Computed values

According to r²SCAN, LaTmSiO5 [C2/c, monoclinic] has a volume of 14.0 Å³ per atom.

At the r²SCAN level, KLiBeS2 [I-4m2, tetragonal] shows a volume of 18.2 Å³ per atom.

According to r²SCAN, Pt4Si [I4/mcm, tetragonal] has a volume of 15.2 Å³ per atom.

At the r²SCAN+rVV10 level, CsPaO3 [P63/mmc, hexagonal] shows a volume of 19.9 Å³ per atom.

According to r²SCAN+rVV10, Lu2HgS4 [Pnma, orthorhombic] has a volume of 23.5 Å³ per atom.

In experiments on MgAl2S4 (Pnma), the volume is 19.10 Å³/atom (diffraction). At the r²SCAN+rVV10 level, spinel MgAl2S4 shows a volume of 18.7 Å³ per atom.

At the r²SCAN level, AcAlO3 [Pm-3m] shows a volume of 11.5 Å³ per atom.

Experiment gives Li2TiO3 (C2/c) a volume of 8.86 Å³/atom (diffraction). According to HSE, monoclinic Li2TiO3 has a volume of 8.8 Å³ per atom.

At the r²SCAN level, RuRh5AsP2 [Imm2, orthorhombic] shows a volume of 14.4 Å³ per atom.

At the r²SCAN level, LiZn2AlSe4 [I-4, tetragonal] shows a volume of 22.7 Å³ per atom.

As measured, Mg2P2O7 (C2/m) has a volume of 10.69 Å³/atom (diffraction). At the r²SCAN level, β-Mg2P2O7 [C2/m] shows a volume of 10.7 Å³ per atom.

At the r²SCAN level, LaMgSi [I4/mmm, tetragonal] shows a volume of 24.9 Å³ per atom.